DFT results

tetragonal AgAlMg2Te4 [I-42m] was studied in PET-OMAD-S (machine-learned potential), where its V/N equals 32 Å³/atom.
monoclinic C6H6BrN [P21/m] (external pressure of 6 GPa) was studied in rVV10 (remark: without LO-TO splitting), where its highest-frequency Γ mode without LO–TO splitting equals 3167 1/cm.
cubic BRh6Sc2 [Fm-3m] was studied in PBEsol+DMFT, where its calculated bandgap energy equals 0.0 eV.
Within DFT (r2SCAN), GaBP2 [P3m1] is found to have a V/N of 16 Å³/atom.
Within DFT (r2SCAN), tetragonal HfO4Sn [P-4m2] (external pressure of 9 GPa) is found to have an a of 3.522 Å, a unit-cell edge length c of 5.203 Å, a calculated density of 9.292 g/cc, a mean NN distance of 2.022 Å, a minimum first-shell distance around Sn of 2.026 Å and a longest center-to-vertex distance in the Sn coordination polyhedron of 2.026 Å.
orthorhombic GeNiTa [Pnma] was studied in DFT (r2SCAN), where its a equals 6.268 Å, its cell parameter along the b axis equals 3.744 Å, its unit-cell edge length c equals 7.156 Å, its calculated density equals 12.35 g/cc, its mean NN distance equals 2.443 Å and its d_min(Ni–any atom) equals 2.324 Å.
Within N12-SX, rhombohedral CdTe7Zn6 [R3m] is found to have a calculated lowest direct bandgap of 1.913 eV.
A-type Y2O3 [P-3m1] was studied in DFT (r2SCAN), where its V/N equals 14 Å³/atom. Measurements on Y2O3 (Ia-3) find a volume of 14.87 Å³/atom (diffraction).
monoclinic BiNa2Te4Y [P2/m] was studied in DFT (r2SCAN), where its V/N equals 32 Å³/atom.
Within vdW-DF-C09, cubic MoSi [P213] is found to have an average DOS within approximately ±0.2 eV of the Fermi level of 0.679 states/eV per atom.
foordite (tin niobate) was studied in DFT (r2SCAN), where its a equals 17.18 Å, its cell parameter along the b axis equals 4.890 Å, its unit-cell edge length c equals 5.585 Å, its calculated density equals 5.673 g/cc, its mean NN distance equals 1.911 Å and its conventional unit-cell parameter β equals 91.41 degrees. As measured, SnNb2O6 (C2/c) has a = 17.12 Å (film, 20 nm, X-ray diffraction, on the paper's own axes).
Within hybrid DFT (HSE06), TaCuB [Cmcm] (at 8 GPa) is found to have a V/N of 11 Å³/atom.